Computed values

crystal & symmetry & system & functional & remark & result & measured \\
\hline
orthorhombic Ni$_{3}$Co$_{3}$Ga$_{2}$ & Pmmm & +3.6% (001) biaxial strain & optB88-vdW & - & net spin moment 0.59 μB per atom & - \\
tetragonal Pd$_{2}$CuIn & P4/mmm & - & r²SCAN+rVV10 & - & formation energy per atom -0.44 eV atom⁻¹ & - \\
Mn2B & Fddd & +2.4% shear strain between [001] and [100] & r²SCAN-L & - & average DOS within approximately ±0.4 eV of the Fermi level 0.996 states/eV per atom & - \\
orthorhombic Na$_{3}$BrI$_{2}$ & Imm2 & - & hybrid DFT (HSE06) & - & calculated E$_{g}$ 4.78 eV & - \\
monoclinic C$_{12}$H$_{12}$S$_{4}$ & P2$_{1}$/c & - & r²SCAN+D3(BJ) & - & electron band mass 2.93 m_0 & - \\
monoclinic C$_{24}$H$_{28}$N$_{2}$O$_{4}$ & C2/c & - & rVV10 & - & mean atomic volume 9.0 Å³ per atom & volume = 9.47 Å³/atom (173 K, diffraction) \\
monoclinic C$_{3}$H$_{5}$AuClN & P2$_{1}$/m & - & MACE-MPA-0+D3(BJ) (machine-learned potential) & doubtful: it relaxed to a cell whose proportions differ from the given one's by over 8% & lowest zone-center optical phonon frequency (negative if imaginary) 29.24 cm⁻¹ & - \\
tetragonal NbNi$_{4}$ & I4/m & - & SevenNet-0 (machine-learned potential) & without LO-TO splitting & highest phonon wavenumber at q = 0 (without LO–TO splitting) 240 cm⁻¹ & - \\
rhombohedral Al$_{7}$As$_{4}$Sb$_{3}$ & R3 & - & LAK & - & calculated minimum direct band gap 2.370 eV & - \\
β-As$_{2}$Te$_{3}$ & - & +2.25% (0001) biaxial strain & HSE06+D3 & - & mean atomic volume 27.9 Å³ per atom & unstrained As2Te3 (C2/m): volume = 28.45 Å³/atom (diffraction) \\
C4H6O2S2 & P-1 & at 1.5 GPa & HSE06+D3 & - & calculated minimum direct band gap 3.861 eV & - \\
tetragonal MgPb$_{4}$S$_{3}$Se$_{2}$ & I4/mmm & - & DFT (PBEsol) & - & lowest zone-center optical phonon frequency (negative if imaginary) -126.5 cm⁻¹ & - \\
C10H24N2NiO6 & C2 & at 1 GPa & r²SCAN+rVV10 & - & cell length a 9.432 Å; cell parameter along the c axis 12.62 Å; theoretical density 1.595 g/cc; ⟨d$_{NN}$⟩ 1.112 Å; distance from nickel to the closest atom in its first coordination shell 2.033 Å; longest Ni–neighbour distance in the first coordination sphere 2.069 Å & C10H24N2NiO6 (C2): a = 9.85, b = 6.428, c = 13.097 Å (single crystal, 150 K, single-crystal X-ray diffraction, on the paper's own axes) \\
rhombohedral LaAlO$_{3}$ & R$\bar{3}$c & - & MGGAC & - & electron band mass 0.73 m_0 & - \\
tetragonal Ru$_{2}$FeNiAl$_{4}$ & P4mm & - & DFT (PBEsol) & - & aggregate shear-wave velocity V$_{S}$ 3.925 km/s; θ$_{D}$ from elastic constants 561.1 K & - \\
trigonal TlCdCrCl$_{6}$ & P312 & - & sX-LDA & - & maximum site-projected spin moment 3.255 Bohr magnetons & - \\
InSb & Pmna & - & DFT (r2SCAN) & - & average DOS within approximately ±0.4 eV of the Fermi level 0.499 states/eV per atom & - \\
monoclinic SrSbO$_{3}$ & C2/m & - & hybrid DFT (HSE06) & - & cell length a 10.08 Å; lattice parameter b 5.851 Å; cell parameter along the c axis 5.905 Å; theoretical density 5.983 g/cc; ⟨d$_{NN}$⟩ 2.127 Å; conventional unit-cell parameter β 124.9 deg & - \\
CdSnZn2O4 & P2/m & - & DFT (r2SCAN) & - & mean atomic volume 12.1 Å³ per atom & - \\
trigonal Li$_{3}$ScBi$_{2}$ & P$\bar{3}$m1 & - & SevenNet-0 (machine-learned potential) & - & formation energy per atom -0.58 eV atom⁻¹ & - \\
hexagonal Ca$_{3}$P$_{2}$ & P6$_{3}$/mmc & - & DFT (PBEsol) & - & hole effective mass m$_{h}$* harmonically averaged over directions 1.436 m_0; median optical excitation energy 3.863 eV & - \\
Ga4NP2As & P3m1 & P3m1 order with 20% unlike pairs & rMS-RPBEl & - & calculated E$_{g}$ 0.00 eV & - \\
tetragonal YSc$_{2}$As$_{3}$ & I4/mmm & - & DFT (r2SCAN) & - & formation energy per atom -1.65 eV atom⁻¹ & - \\
tetragonal CrSeO$_{6}$ & P4/mmm & - & DFT (r2SCAN) & - & theoretical density 4.102 g/cc; ⟨d$_{NN}$⟩ 1.782 Å; cell length a 3.581 Å; cell parameter along the c axis 7.163 Å; Se-site bond length averaged over the 6 nearest neighbours 1.783 Å & - \\